Simulation summary

With PBE+D3(BJ), we obtain for ReWS4 (No. 187) a volume of 17.2 Å³/atom.
With WC, we obtain for B2 FeCo a density of states within about 0.2 eV of the Fermi level of 0.760 states/eV per atom, a mean Fermi velocity of 3.733 10⁵ m/s, a spin polarisation near the Fermi level of -58.63 % and a largest spin moment on one atom of 2.739 μB. Measurements on it find an ordered moment of 3 μB (B2, for Fe, ordered alloy, approximate value, polarised neutron diffraction).
Calculations on ZnCoFeSi (No. 216) with PBE yield a magnetic moment of 0.92 μB/atom.
With WC, we obtain for AlGa4N5 (No. 82) a calculated band gap of 2.27 eV. Measurements on Al0.2Ga0.8N (alloy, P63mc) find an optical gap of 3.88 eV (film, 298 K, n-type, on sapphire, transmission cut-off near 320 nm, optical transmission).
With LDA, we obtain for MnPS3 (manganese phosphorus trisulfide) (No. 12) (+1.5% axial strain in the [010] direction) a largest spin moment on one atom of 4.002 μB. When unstrained MnPS3 (C2/m) is measured, the ordered moment is 4.43 μB (for Mn, by neutron diffraction).
With WC, we obtain for NiAs-type chromium antimonide (moments aligned ferromagnetically) a magnetic moment of 1.33 μB/atom.
Calculations on half-Heusler PtTiGe (No. 216) with PBE yield a formation energy of -0.83 eV/atom.
Calculations on α-SnO (P4/nmm) with LDA yield a volume of 16.3 Å³/atom. Experimentally, SnO (P4/nmm) has a volume of 17.46 Å³/atom (diffraction).